We ran r2SCAN+D3(BJ) on VP2 (C2/m, monoclinic) (uniaxial ε_[001] = +1.6%, ε⊥ = 0) and found that its density of states within about 0.2 eV of the Fermi energy is 0.148 states/eV per atom, its strain energy is 3.854 meV atom⁻¹ and its uniaxial stress (tension positive) is 5.615 GPa.

We ran r2SCAN+D4 on Ag2La2Sr2SeS5 (Cm, monoclinic) (remark: doubtful: it includes the strain energy of another functional's geometry) and found that its formation energy per atom is -1.91 eV/atom.

When In3GaNAs3 (P3m1) is calculated with PBEsol (remark: without LO-TO splitting), the highest optical phonon frequency at Γ is 488 cm^-1.

We ran r2SCAN on SnHf2 (Cmmm, orthorhombic) and found that its density of states within about 0.2 eV of the Fermi energy is 0.611 states/eV per atom.

We ran MACE-MPA-0 (machine-learned potential) on GeAlGaO4 (Cc) and found that its mean atomic volume is 15.1 Å³ per atom.

Measurements on SnPdZr (F-43m) find a volume of 21.05 Å³/atom (diffraction). We ran optB88-vdW on SnPdZr (F-43m, cubic) and found that its mean atomic volume is 21.9 Å³ per atom.

We ran HSE06 on CuSrTeF (P4/nmm, tetragonal) (+2.4% uniaxial deformation along [100]) and found that its calculated bandgap is 2.36 eV.

When ordered HgS0.875Se0.125 (P3m1, trigonal) is calculated with PET-MAD-S 1.6 (machine-learned potential), the second-order elastic constant C44 is 10.21 GPa, the Hill-averaged Poisson ratio is 0.390, the vL (polycrystal) is 3.052 km/s, the isotropic aggregate VS is 1.295 km/s and the Debye temperature from elastic constants is 146.1 K.

When LuAg3Br6 (R3, rhombohedral) is calculated with PBEsol+D3, the formation energy per atom is -1.12 eV/atom.

When LaCd2 (Fd-3m) is calculated with PBEsol, the calculated bandgap is 0.00 eV.

When Ga2Mg2S2Se3 (P-3m1, trigonal) is calculated with rVV10, the second-order elastic constant C33 is 57.58 GPa, the second-order elastic constant C44 is 12.53 GPa and the Hill-averaged Poisson ratio is 0.277.

When ZnPd3Al2 (P4/mmm, tetragonal) is calculated with HSE06, the calculated bandgap is 0.00 eV.